Simulation summary

r2SCAN+U run on strontium cobalt rhenium oxide Sr2CoReO6 (P2_1/c, #14) finished: E_f = -2.4 eV per atom
HSE06 run on germanium phosphide (GeP) (P-3m1, #164) finished: computed minimum direct energy gap = 1.34 eV, bandgap calculated with spin–orbit coupling (SOC) = 0.36 eV, computed direct band gap with SOC = 1.33 eV; vs measured: GeP (C2/m): band gap = 0.9 eV
r²SCAN run on strontium rhodium arsenide SrRh6As4 (P-6m2, #187) finished: average atomic basin volume of strontium from Bader analysis = 15.9 Å3, average atomic basin volume of rhodium from Bader analysis = 16.1 Å3, average atomic basin volume of arsenic from Bader analysis = 15.5 Å3
r²SCAN run on intermetallic Hf2CoZn (P4/mmm, #123) finished: ε′(633 nm) = 8.0, imaginary relative permittivity (2nk) at 633 nm = 23